DFT results

compound	symmetry	case	expt.	functional	remark	result
Mo2WS4Te2	Cm, No. 8	-	-	rVV10	-	heat of formation -0.7 eV/atom
SnGeSi	Imm2, No. 44	-	-	HSE06	doubtful: it relaxed to a cell whose proportions differ from the given one's by over 8%	electronic density of states near the Fermi level (within about 0.2 eV) 0.432 states/eV per atom; avg. Fermi velocity v_F 12.30 10⁵ m/s
Sc3YO8	Cm, No. 8	(010) plane strained biaxially by +0.8%	-	r2SCAN	-	static dielectric constant 13
Al3RuWTi	Amm2, No. 38	-	-	PBEsol	-	heat of formation -0.4 eV/atom
Sn3Cd5Se8	R-3m, No. 166	+3% biaxial strain parallel to (0001), zero out-of-plane strain	-	LDA	-	electronic density of states near the Fermi level (within about 0.4 eV) 0.146 states/eV per atom; E_strain 19.75 meV/atom; average in-plane stress (σ_xx + σ_yy)/2 (tensile > 0) 4.198 GPa
GaSnAgF6	P3, No. 143	(0001) plane strained biaxially by +3%	-	BEEF-vdW	-	cell volume per atom 17 Å³/atom
bromellite (BeO)	-	(10-10) plane strained biaxially by -2%	unstrained BeO (P63mc): volume 6.90 Å³/atom (diffraction)	r2SCAN+D3(BJ)	-	cell volume per atom 7 Å³/atom
B3As2Sb	Imm2, No. 44	+1.5% [010] uniaxial strain	-	MACE-MPA-0 (machine-learned potential)	-	cell volume per atom 15 Å³/atom